DFT results

Task: estimate the r2SCAN+rVV10 result for eulytine-type Bi4Ge3O12.
Answer: cohesive energy E_coh 4.63 eV atom⁻¹

In the lab, Os (P63/mmc) shows a C33 of 819.9 GPa (single crystal, 300 K), a C44 of 259.2 GPa (single crystal, 300 K) and a C66 of 268 GPa (single crystal).
Q: What does revPBE+D3 give for hexagonal close-packed Os?
A: The C33 is 896 GPa, the C44 is 279 GPa and the C66 is 281 GPa.

Measurements on MnO (Fm-3m) find a band gap of 3.7 eV.
Q: What does PBE0 give for B1 MnO (using the r2SCAN+U-optimized structure)?
A: The calculated band gap is 3.6 eV.

Measurements on NaBrO3 (P213) find an optical gap of 4.85 eV (single crystal, fundamental absorption, indirect transitions, optical absorption).
Q: What does r2SCAN+rVV10 give for NaBrO3 (P2_13, cubic)?
A: The calculated band gap is 5.1 eV.

Experimentally, Cu2ZnGeSe4 (I-4) has a band gap of 1.38 eV (powder, diffuse reflectance).
Q: What does DD-RSH-CAM with spin-orbit coupling give for stannite Cu2ZnGeSe4 (I-42m, tetragonal) (geometry optimized with HSE06)?
A: The calculated min. direct gap is 1.13 eV.

Experimentally, Fe3C (Pnma) has a saturation moment per atom of 1.2 μB (cementite, 291 K, average per Fe atom at 18 C).
Q: What does BLYP give for cementite (Fe3C) (Pnma)?
A: The total magnetic moment per atom is 1.4 Bohr magnetons per atom.

Measurements on MnBr2 (P-3m1) find a formation enthalpy of -92 kcal/mol (298 K, from Mn(s) and liquid Br2, evaluated from literature data).
Task: estimate the B3LYP result for MnBr2 (P-3m1, trigonal) (remark: it relaxed far from the starting structure).
Answer: ΔEf -1.3 eV atom⁻¹

When ZnSeO3 (Pbca) is measured, a = 6.225, b = 11.976, c = 7.188 Å (diffraction, on the paper's own axes).
Task: estimate the RPBE result for ZnSeO3 (Pbca, orthorhombic) (remark: it relaxed far from the starting structure).
Answer: lattice parameter a 7.660 Å, b 11.609 Å and lattice constant c 7.966 Å

Experiment gives BeO (P63mc) a = 2.695, c = 4.39 Å (wurtzite).
Task: estimate the B3LYP result for wurtzite BeO (P63mc).
Answer: lattice parameter a 2.699 Å and lattice constant c 4.384 Å

Experiment gives SiS2 (Ibam) a = 5.564 Å (structure determination, on the paper's own axes).
Task: estimate the optB86b-vdW result for orthorhombic SiS2 (Ibam, orthorhombic).
Answer: lattice parameter a 5.475 Å, b 9.537 Å and lattice constant c 5.564 Å

Experiment gives BaTe4O9 (C2/c) a volume of 16.88 Å³/atom (293 K, diffraction).
Task: estimate the revPBE+D3 result for BaTe4O9 (C2/c).
Answer: V/N 17 Å³/atom

Task: estimate the revPBE result for zircon LuVO4.
Answer: ΔEf -2.8 eV atom⁻¹

Task: estimate the rVV10 result for Sc2Al (P6_3/mmc, hexagonal).
Answer: total magnetic moment per atom 0.0 Bohr magnetons per atom

Task: estimate the DD-r2SCANH with spin-orbit coupling result for K3B6O10Br (R3m, rhombohedral) (at the r2SCAN geometry).
Answer: calculated min. direct gap 8.62 eV

As measured, NiWO4 (P2/c) has a formation enthalpy of -270.9 kcal/mol (298 K).
Q: What does DFT (PBEsol) give for NiWO4 (P2/c)?
A: The ΔEf is -1.7 eV atom⁻¹.

In the lab, NaSb (P21/c) shows a volume of 29.80 Å³/atom (diffraction).
Q: What does HSEsol give for NaSb (P2_1/c, monoclinic)?
A: The V/N is 29 Å³/atom.

Q: What does HSEsol give for CoPS3 (C2/m)?
A: The calculated min. direct gap is 2.68 eV.

Experiment gives BaLa2ZnO5 (I4/mcm) a static permittivity of 20.3 (ceramic, at microwave frequency).
Task: estimate the r2SCAN+D4 result for BaLa2ZnO5 (I4/mcm, tetragonal).
Answer: static k value 30

In experiments on Pd2Ga (Pnma), a = 5.483, b = 4.056, c = 7.786 Å (295 K, diffraction, on the paper's own axes).
Task: estimate the r2SCAN+D3 result for Pd2Ga (Pnma, orthorhombic).
Answer: lattice parameter a 5.487 Å, b 4.041 Å and lattice constant c 7.757 Å

Q: What does r2SCAN meta-GGA give for BiVO2(SeO3)2 (P21/c)?
A: The lattice parameter a is 6.836 Å, the b is 7.130 Å, the lattice constant c is 27.323 Å and the unit-cell angle β is 90.32 deg.

Q: What does PBE0 give for braunite Mn7SiO12?
A: The rigidity modulus μ of the isotropic aggregate is 77.0 GPa, the E (polycrystalline average) is 204 GPa, the ν (polycrystalline) is 0.323, the C11 is 287 GPa, the C12 is 135 GPa and the C13 is 140 GPa.

When CdTeO3 (Pnma) is measured, a = 7.458, b = 14.522, c = 11.046 Å (293 K, diffraction, on the paper's own axes).
Q: What does DFT (PBEsol) give for beta-CdTeO3 (Pnma)?
A: The lattice parameter a is 7.379 Å, the b is 14.439 Å and the lattice constant c is 11.025 Å.

Q: What does vdW-DF3-opt2 give for B2 HfCo (Pm-3m, cubic)?
A: The spin moment per Hf atom is 0.00 Bohr magnetons and the spin moment per Co atom is 0.00 Bohr magnetons.

Experiment gives NaBiO3 (R-3) a = 5.56, c = 16.02 Å (diffraction).
Q: What does DFT-LDA give for ilmenite-type NaBiO3?
A: The lattice parameter a is 5.541 Å and the lattice constant c is 15.519 Å.